{"compound": "Bi3 Br4 Eu1 O4", "space_group": "P4mm, No. 99", "method": "r2SCAN+rVV10", "average volume per atom [Å³ per atom]": 20.7}
{"compound": "Ba1 O3 Os1", "space_group": "R-3m, No. 166", "method": "DFT (PBE)", "average volume per atom [Å³ per atom]": 14.3}
{"compound": "Cl2 La2 O4 Th1", "space_group": "I4/mmm, No. 139", "method": "r2SCAN meta-GGA", "average volume per atom [Å³ per atom]": 17.9}
{"compound": "Ir9Cu", "space_group": "R-3m", "method": "DFT (PBE)", "average volume per atom [Å³ per atom]": 14.3}
{"compound": "Cs1 Fe1 O2", "space_group": "Fd-3m, No. 227", "method": "r2SCAN meta-GGA", "average volume per atom [Å³ per atom]": 19.1}
{"compound": "Al1 Be1 H6 Li2", "space_group": "P-3, No. 147", "method": "r2SCAN meta-GGA", "average volume per atom [Å³ per atom]": 9.4}
{"compound": "Ag1 In1 Si1 Te4", "space_group": "I-4, No. 82", "method": "HSE06+D3", "average volume per atom [Å³ per atom]": 29.9}
{"compound": "Cs2 Cu1 Hg2 O4", "space_group": "P2/m, No. 10", "method": "r2SCAN+rVV10", "average volume per atom [Å³ per atom]": 21.1}
{"compound": "La4 Mg4 Pb5", "space_group": "I4/mmm, No. 139", "method": "r2SCAN meta-GGA", "average volume per atom [Å³ per atom]": 31.4}
{"compound": "As2SeS", "space_group": "P21", "method": "r2SCAN+rVV10", "average volume per atom [Å³ per atom]": 26.2}
{"compound": "O6 Si1 Sn2", "space_group": "P42/mnm, No. 136", "method": "DFT (PBE)", "average volume per atom [Å³ per atom]": 10.9}
{"compound": "Mn3 Rh1", "space_group": "Pmma, No. 51", "method": "r2SCAN meta-GGA", "average volume per atom [Å³ per atom]": 14.1}
{"compound": "F24 Mo1 Ni3 Sr3", "space_group": "R3m, No. 160", "system": "spin-unpolarized", "method": "r2SCAN meta-GGA", "average volume per atom [Å³ per atom]": 17.0}
{"compound": "H6 Lu1 Ni2 Ti1", "space_group": "Amm2, No. 38", "method": "r2SCAN meta-GGA", "average volume per atom [Å³ per atom]": 7.6}
{"compound": "Ir1 La1 Si3", "space_group": "I4mm, No. 107", "method": "DFT (PBE)", "average volume per atom [Å³ per atom]": 18.3, "expt.": "volume 18.04 Å³/atom (diffraction)"}
{"compound": "LaMg2", "space_group": "P6/mmm", "method": "r2SCAN meta-GGA", "average volume per atom [Å³ per atom]": 28.4, "expt.": "LaMg2 (Fd-3m): volume 28.14 Å³/atom (diffraction)"}
{"compound": "P3 Rh1 Si3", "space_group": "Cm, No. 8", "method": "r2SCAN meta-GGA", "average volume per atom [Å³ per atom]": 16.7}
{"compound": "Br1 Cs1", "space_group": "Cmcm, No. 63", "method": "DFT (PBE)", "average volume per atom [Å³ per atom]": 46.1}
{"compound": "Au1 Li3 Se2", "space_group": "Ibam, No. 72", "method": "r2SCAN meta-GGA", "average volume per atom [Å³ per atom]": 19.5}
{"compound": "Cs2TeI6", "space_group": "Fm-3m", "method": "DFT (PBE)", "average volume per atom [Å³ per atom]": 49.1}
{"compound": "VO(OH)", "space_group": "Pmn21", "method": "r2SCAN meta-GGA", "average volume per atom [Å³ per atom]": 8.2}
{"compound": "Ba1 Mg1 Sn1", "space_group": "P4/nmm, No. 129", "method": "r2SCAN+rVV10", "average volume per atom [Å³ per atom]": 32.7}
{"compound": "Ge2 Si1 Tc3 Ti3", "space_group": "P-62m, No. 189", "method": "r2SCAN meta-GGA", "average volume per atom [Å³ per atom]": 14.6}
{"compound": "K2 O5 S2", "space_group": "P21/m, No. 11", "method": "r2SCAN meta-GGA", "average volume per atom [Å³ per atom]": 17.6, "expt.": "volume 17.50 Å³/atom (diffraction)"}